Computed values

crystal  symmetry  system  theory  remark  result  experiment
wurtzite magnesium telluride  #186  -  CHGNet 0.3.0 (machine-learned potential)  -  volume 34.5 Å³ per atom  volume = 33.00 Å³/atom (diffraction)
Fe$_2$Co$_3$Au$_3$  #47  -  PET-OMat-S (machine-learned potential)  -  energy of formation 0.13 eV per atom  -
Fe$_2$RuPb  #225  -  SevenNet-l3i5 (machine-learned potential)  -  elastic constant C11 129.8 GPa; elastic constant C12 130.9 GPa; elastic constant C44 -61.48 GPa  -
WMoN2  P3m1  +1.5% uniaxial strain along [0001]  DFT (PBEsol)  without LO-TO splitting  top optical phonon 717 cm⁻¹  -
Sn2W2Se5Te3  P3m1  -  DFT (PBEsol)  -  density of states within about 0.4 eV of the Fermi level 0.320 states/eV per atom  -
YAl$_3$N$_4$  #221  -  DFT (PBEsol)  -  density 4.552 g/cm³; mean distance to the nearest neighbour 2.176 Å; lattice constant a 4.351 Å; mean distance from the Al site to its 6 nearest neighbours 2.176 Å  -
CaZrO3  Cm  -2.4% biaxial strain in the (010) plane, other dimensions held  r2SCAN meta-GGA  -  computed smallest direct gap 3.632 eV  -
lithium manganese(III) oxide  #13  P = 2 GPa  PBE+U  -  net moment 0.00 μB per atom  -
Ag$_5$CuSn$_2$  #25  -2% equibiaxial strain in (100)  DFT (PBE)  -  lattice constant a 4.906 Å; lattice constant b 5.806 Å; lattice constant c 5.162 Å; density 9.489 g/cm³; mean distance to the nearest neighbour 2.876 Å; shortest distance from Ag to its first shell of neighbours 2.834 Å  -
BiFeO$_2$S  #99  +1.5% [110] uniaxial strain  PET-OMat-S (machine-learned potential)  -  energy relative to the unstrained cell 1.920 meV/atom; uniaxial stress, positive in tension 2.470 GPa  -
Ti2SiGe  Pmma  +2% biaxial strain in the (010) plane  DFT (PBEsol)  doubtful  energy relative to the unstrained cell 3.740 meV/atom  -
Cu$_2$NiO$_3$  #131  -  DFT (PBE)  -  elastic constant C33 351.5 GPa; elastic constant C44 14.41 GPa  -